Simulation summary

Au substituting for Cu (site 1 of 2) in SrCu3 (R-3m) (1 in 24) was studied in BEEF-vdW, where its substitution energy equals -0.6 eV.
Within r2SCAN, Au3 Bi1 Pd12 (#123) is found to have a lattice constant a of 4.011 Å and a lattice constant c of 15.85 Å.
Within r2SCAN+SOC, a neutral In-on-Sr antisite (12-fold site) in Sr9In3O2 (P-3m1) (28-atom cell, from the pure elements) is found to have a defect formation energy of 0.9 eV.
A neutral Y-on-Ag antisite defect (Y(Ag)) in Ag2 Al7 Sr1 Y2 (#12) (36-atom cell) was studied in r2SCAN, where its density of states within about 0.4 eV of the Fermi level equals 0.388 states/eV per atom.
zinc-blende ZnTe was studied in r2SCAN, where its lattice constant a equals 6.112 Å, its density equals 5.613 g/cm³, its mean distance to the nearest neighbour equals 2.647 Å and its shortest distance between two atoms equals 2.647 Å. Experiment gives it a = 6.101 Å (powder, X-ray diffraction) and a density of 5.72 g/cm³ (cubic, 298 K).
Within LDA, the (110) surface of ZrCoNiSn (F-43m) (6.6 Å film) is found to have a density of states within about 0.2 eV of the Fermi level of 0.803 states/eV per atom.
The (100) surface of Al1 Mg4 Pd1 (#97) (16.8 Å film) was studied in LDA, where its density of states within about 0.2 eV of the Fermi level equals 0.450 states/eV per atom.
Within LDA, a freestanding sheet of ordered WSe0.5Te1.5 (#10) (1 layer) (remark: doubtful) is found to have an ionization potential of 5.2 eV.
Substitutional Sb on the Ta site (Sb(Ta)) in Cl4 Ta1 (#12) (1 in 12) was studied in mBEEF (remark: doubtful: it includes the strain energy of another functional's geometry), where its substitution energy equals 2.8 eV.
The (010) surface of Ir2 Ta1 (#65) (12.0 Å film) was studied in PBEsol, where its work function equals 5.1 eV.
Within PBEsol, the (100) surface of LaNiCuSi2 (P4/nmm) (8.2 Å film) is found to have a calculated band gap of 0.0 eV.
Within HSE06, Ti2Te3 (R-3) is found to have a density of states within about 0.4 eV of the Fermi level of 0.500 states/eV per atom.
Al1 Cu4 Ta1 (#216) was studied in EAM (force field), where its shear modulus (Hill average) equals 49.67 GPa, its Young's modulus (Hill average) equals 129.8 GPa, its elastic constant C11 equals 158.9 GPa, its elastic constant C12 equals 88.03 GPa, its elastic constant C44 equals 62.30 GPa and its highest zone-centre vibration of the computed cell equals 370.1 cm⁻¹.
The (11-20) surface of As1 O1 Y1 Zn1 (#166) (5.9 Å film) was studied in r2SCAN, where its electron affinity equals 2.9 eV.
The (110) surface of Hf5 Rh4 Ru1 (#123) (4.6 Å film) was studied in PET-MAD-S 1.6 (machine-learned potential), where its surface energy equals 1.8 J/m².
The (100) surface of Cd1 Na2 O4 Ti1 (#82) (12.7 Å film) was studied in HSE06, where its calculated smallest direct gap equals 3.853 eV.